Calculated properties

formula, space group, system, functional, remark, result, lab value
Hf24VGe15, "Imm2, no. 44", -, DFT (PBEsol), -, calculated band gap 0.00 eV, -
MgGa2GeN4, Pmn21, (110) surface, DFT (r2SCAN), about 0.6 eV more on a face of like energy, electron affinity at the semilocal level 2.68 eV; semilocal ionisation potential IP = E_vac − EV 5.48 eV, -
Cu2MoO4, "Fddd, no. 70", Na interstitial, "r2SCAN, against HSE06's band edges", -, position of the defect's donor level below E_CBM 0.95 eV; acceptor transition level relative to the valence band maximum 1.88 eV; energy separation between the deepest defect level and the nearest band edge 0.95 eV, -
FeZr11Sn4O32, "P1, no. 1", -, DFT (r2SCAN), -, volume 11.7 Å³/atom, -
Ta5N6, P63/mcm, -, DFT (r2SCAN), -, E_form -1.31 eV/atom, -
Ca2PO3N, "Pnma, no. 62", -, hybrid DFT (HSE06), -, calculated minimum direct band gap 5.48 eV, -
β-moly disilicide, "P6222, no. 180", -, DFT (r2SCAN), -, calculated density 6.33 g/cc; energy above the convex hull of competing phases 30 meV/atom; cohesive energy (E_coh) 5.43 eV/atom, "density = 6.32 g/cm³ (β, CrSi2 type)"
Na2Mo3Te3O16, "C2, no. 5", -, G₀W₀@r2SCAN, -, calculated Eg (G0W0) 4.23 eV, band gap = 2.95 eV
Zr3MnFe8, "R3m, no. 160", -, DFT (r2SCAN), -, bulk modulus K 142 GPa, -
HfMoAl(100), "Amm2, no. 38", -, DFT (r2SCAN), -, surface energy γ 2.11 J/m², -
MgIn2N2, "R-3m, no. 166", -, DFT (r2SCAN), -, bulk modulus K 115 GPa, -
BaGa2As2(210), "P2/m, no. 10", -, DFT (r2SCAN), -, ionization potential (IP) 3.36 eV, -
fluorite calcium difluoride, -, -, r2SCAN+rVV10, -, E_form -4.30 eV/atom, "formation enthalpy = -1219.6 kJ/mol (fluorite, 298.15 K)"
Li3Ni5O10, "P1, no. 1", -, r2SCAN+U+rVV10, -, net spin moment 0.00 μB/atom, -
Ba3H5I, "R3m, no. 160", -, r2SCAN+rVV10, -, modulus of elasticity in shear 15 GPa; Young's modulus E 39 GPa, -
Cu3In, "P63/mmc, no. 194", -, r2SCAN+rVV10, -, volume 13.6 Å³/atom, -
TiMnBe4, "F-43m, no. 216", -, DFT (r2SCAN), -, highest magnetic moment on any atom 2.42 Bohr magnetons; spontaneous magnetization 0.20 T; abs(P(EF)) 100 %; energy of the lowest non-ferromagnetic order relative to the ferromagnetic state 257 meV per magnetic atom, -
Mg6Pt5Zn, "P2/m, no. 10", -, DFT (r2SCAN), -, E_form -0.79 eV/atom, -
Sn7SiO16, "Immm, no. 71", -, DFT (r2SCAN), -, calculated density 6.69 g/cc; energy above the convex hull of competing phases 71 meV/atom; cohesive energy (E_coh) 4.98 eV/atom, -
Ba2CoMoO6, "Fm-3m, no. 225", -, DFT (r2SCAN), -, calculated density 6.62 g/cc; energy above the convex hull of competing phases -16 meV/atom; cohesive energy (E_coh) 5.66 eV/atom, -
La2Pt7In12, "P-6, no. 174", -, r2SCAN+rVV10, -, E_form -0.71 eV/atom, -
Cu2CdSnSeS3, Cm, interstitial Ni, "r2SCAN, against HSE06's band edges", -, position of the defect's donor level below E_CBM 0.38 eV; energy separation between the deepest defect level and the nearest band edge 0.38 eV, -
rock-salt SrS, Fm-3m, -, hybrid DFT (HSE06), -, calculated band gap 3.47 eV, band gap = 4.1 eV
spiroffite-type Co2Te3O8(100), -, -, r2SCAN+rVV10, -, surface energy γ 0.68 J/m², -
vacancy-ordered double perovskite cesium hexaiodohafnate, -, -, r2SCAN+rVV10, -, bulk modulus K 14 GPa, -
CoNi3Si4(001), "Pm, no. 6", spin-restricted, DFT (PBEsol), -, surface energy γ 2.16 J/m², -
ScCoC2, "P4/nmm, no. 129", -, DFT (r2SCAN), -, calculated density 5.31 g/cc; energy above the convex hull of competing phases 9 meV/atom; cohesive energy (E_coh) 6.34 eV/atom; DOS at the Fermi level 0.11 per eV per atom, -
MgTa2O6 (magnesium ditantalate), "Pbcn, no. 60", -, DFT (r2SCAN), -, volume 11.3 Å³/atom, MgTa2O6 (P42/mnm): volume = 11.38 Å³/atom (diffraction)
Rb2Hg3Se4, "Ibam, no. 72", -, r2SCAN+rVV10, -, volume 30.4 Å³/atom, -
Li2ZnGeS4, "Pc, no. 7", -, DFT (r2SCAN), -, E_form -1.04 eV/atom, -
antiperovskite Sr3SnO, -, -, r2SCAN+rVV10, -, bulk modulus K 51 GPa, -
Dy4GeSe3, "I4/mmm, no. 139", -, DFT (r2SCAN), -, modulus of elasticity in shear 52 GPa; Young's modulus E 129 GPa, -